rhombohedral Bi2Sb2S3Se3 (space group R3m, #160), uniaxial ε_[1-100] = +1.5%, ε⊥ = 0; r2SCAN+D3(BJ) (remark: doubtful); hole conductivity effective mass (directional harmonic mean): 0.414 m0
rhombohedral NbTaLiNaO6 (space group R3, #146); optB86b-vdW; hole conductivity effective mass (directional harmonic mean): 2.295 m0
half-Heusler titanium cobalt antimonide (space group F-43m, #216), +1.2% biaxial strain parallel to (111); SCAN; calculated minimum direct energy gap: 1.812 eV
Ti (space group Fm-3m); PET-OMat-S (machine-learned potential); incompressibility: 85 GPa; vs observed: Ti (hcp alpha phase, P63/mmc): bulk modulus 114 GPa (compression experiment)